Q: What does DFT-r2SCAN give for Pd3AuBi [P21/m]?
A: The mean Bader charge on palladium atoms is -0.15 e, the mean Bader charge on gold atoms is -0.22 e and the mean Bader charge on bismuth atoms is 0.68 e.

Q: What does r2SCAN+U give for quadruple perovskite Cr$_4$Cu$_3$CeO$_{12}$?
A: The modulus of rigidity is 116 GPa, the elastic modulus is 297 GPa, the ν is 0.28, the mass density is 6.23 g/cm³, the bulk modulus under hydrostatic loading is 228 GPa and the A$_U$ is 0.03.

Task: estimate the r2SCAN+rVV10 result for trigonal ZrPaI$_6$ [P-31m].
Answer: computed smallest direct gap 0.47 eV and computed E$_g$^SOC 0.37 eV

Task: estimate the r2SCAN+rVV10 result for monoclinic C$_8$H$_{12}$CdN$_6$O$_4$S$_2$ [P2$_1$/c].
Answer: NN O–H separation 0.98 Å, NN N–H separation 1.01 Å, NN C–N separation 1.16 Å, shortest C–C distance 1.40 Å, NN C–S separation 1.73 Å and NN Cd–N separation 2.32 Å

Q: What does r2SCAN+rVV10 give for rhombohedral TiBi$_3$K$_3$S$_8$ [R-3m]?
A: The mean energy of the filled titanium 3d states measured from the valence band edge is -2.41 eV, the S 3p orbital occupancy per atom is 4.8 and the mean energy of the filled sulfur 3p states measured from the valence band edge is -2.09 eV.

Q: What does DFT-r2SCAN give for tetragonal AuLi$_3$O$_2$ [P4$_2$/mnm]?
A: The mean Li Bader volume is 3.1 Å³, the mean Au Bader volume is 30.5 Å³ and the mean O Bader volume is 15.8 Å³.

Task: estimate the DFT-r2SCAN result for Nb2NiS4 [Pnnm].
Answer: modulus of rigidity 69.9 GPa, elastic modulus 172 GPa, ν 0.23, mass density 5.32 g/cm³, bulk modulus under hydrostatic loading 104 GPa and A$_U$ 0.14

Task: estimate the DFT-HSE06 result for trigonal MoW$_3$Te$_6$Se$_2$ [P3m1].
Answer: computed energy band gap 0.60 eV

Task: estimate the DFT-r2SCAN result for tetragonal SrAl$_2$Cm$_2$O$_7$ [I4/mmm].
Answer: m* of holes parallel to the (001) plane 1.8 m_e and m$_h$* along c 36 m_e

Q: What does DFT-r2SCAN give for hexagonal In$_3$Ag$_2$Y$_3$ [P-62m]?
A: The L* is 76, the CIELAB a* is 3, the CIELAB b* (+ yellow, − blue) is 4 and the C*$_{ab}$ is 5.

Task: estimate the DFT-r2SCAN result for orthorhombic Zn$_3$PdTi$_4$ [Pmma].
Answer: mean Ti Bader volume 12.0 Å³, mean Pd Bader volume 22.2 Å³ and mean Zn Bader volume 17.8 Å³

Task: estimate the r2SCAN+rVV10 result for monoclinic Ca$_5$GeBr$_{12}$ [C2/m].
Answer: formation energy per atom -2.01 eV atom⁻¹

Task: estimate the r2SCAN shifted to the HSE06 gap result for trigonal CaCO$_3$ [P321].
Answer: RI (long-wavelength limit) 1.61, ion-clamped dielectric constant 2.60, n(589 nm) 1.62, long-wavelength Δn 0.155, refractive-index anisotropy at 589 nm 0.163 and constringence 67
Experiment gives CaCO3 (R-3c) an electronic permittivity of 2.63 (in the basal plane, infrared reflectance). Experiment gives CaCO3 (calcite) a refractive index of 1.658 (at 589 nm, one index of a birefringent crystal). Experiment gives CaCO3 (calcite, R-3c) a size of the birefringence of 0.172 (optically negative).

Task: estimate the DFT-r2SCAN result for La2Ga6Al [P-3m1].
Answer: L* 84, CIELAB a* -1, CIELAB b* (+ yellow, − blue) 1 and C*$_{ab}$ 2

Q: What does r2SCAN+U+rVV10 give for C10H14MnO12 [C2/c]?
A: The m$_e$* is 8.50 m_e.

Task: estimate the r2SCAN+SOC result for cubic ZnNiCoTa [F-43m].
Answer: orbital contribution to the Ta magnetic moment with spins oriented along the a axis -0.010 μ_B, orbital contribution to the Co magnetic moment with spins oriented along the a axis 0.062 μ_B and orbital contribution to the Ni magnetic moment with spins oriented along the a axis 0.043 μ_B

Q: What does DFT-r2SCAN give for rhombohedral Be$_2$CuCsF$_8$ [R-3]?
A: The site-projected magnetic moment of Cu is 1.25 μ_B.

Q: What does r2SCAN+SOC give for GaPSe4 [C2221]?
A: The valence-band spin splitting is 0.00 meV, the spin-splitting parameter α of the valence band is 0.15 eV Å and the magnitude of the conduction-band spin splitting is 29 meV.

Q: What does DFT-r2SCAN give for Li2CaSiO4 [I-42m]?
A: The energy separation between the two highest valence bands is 0.24 eV.

Task: estimate the DFT-r2SCAN result for rhombohedral GaAg$_4$Mg$_3$ [R-3m].
Answer: position of the reflectivity dip 690 nm and reflectivity at the dip 59 %

Q: What does r2SCAN+rVV10 give for rhombohedral GeAs$_3$ [R-3m]?
A: The small-sphere absorption in water over the 400–700 nm range is 7.4 μm²/μm³ and the small-sphere absorption in water over the 700–1350 nm range is 7.5 μm²/μm³.

Task: estimate the r2SCAN+rVV10 result for CsAgSe [Cmcm].
Answer: energy separation between the two highest valence bands 0.00 eV

Task: estimate the r2SCAN+rVV10 result for CaBi3 [Cmcm].
Answer: intensity reflection coefficient at 450 nm 61 %, intensity reflection coefficient at 550 nm 74 %, intensity reflection coefficient at 633 nm 77 % and intensity reflection coefficient at 650 nm 78 %

Task: estimate the r2SCAN+rVV10 result for triclinic C$_{12}$H$_9$ClMnN$_8$ [P-1].
Answer: mean Bader charge on manganese atoms 1.53 e, mean Bader charge on carbon atoms 0.18 e, mean Bader charge on nitrogen atoms -0.53 e, mean Bader charge on hydrogen atoms 0.10 e and mean Bader charge on chlorine atoms -0.25 e